[HSE06] bismuth chloride (Pnma): calculated smallest direct gap = 4.46 eV
[HSE06] CaSc2Se4 (P2/m): calculated smallest direct gap = 1.54 eV
[HSE06] NaIO2F2 (P2/c): calculated smallest direct gap = 5.76 eV
[HSE06] bismite (bismuth oxide): calculated smallest direct gap = 3.51 eV; vs experimental value: Bi2O3 (β, tetragonal, P-421c): band gap 2.58 eV
[HSE06+D3] silver thiophosphate (I-42m): calculated smallest direct gap = 2.59 eV, theoretical density = 4.79 g/cm3, formation energy ΔE_cp relative to the most competing phases = 15 meV atom⁻¹; vs experimental value: Ag3PS4 (Pmn21): optical gap 2.43 eV (at room temperature, by diffuse reflectance)
[HSE06] potassium tetrafluoroaluminate (Ima2): calculated smallest direct gap = 9.41 eV
[HSE06] K2(NH3)H2 (Cm): calculated smallest direct gap = 4.56 eV
[HSE06] silver gallium selenide (P-4m2): calculated smallest direct gap = 0.89 eV, theoretical density = 5.55 g/cm3, formation energy ΔE_cp relative to the most competing phases = 34 meV atom⁻¹; vs experimental value: AgGaSe2 (I-42d): density 5.71 g/cm³ (single crystal); AgGaSe2 (chalcopyrite, I-42d): band gap 1.8 eV (298 K)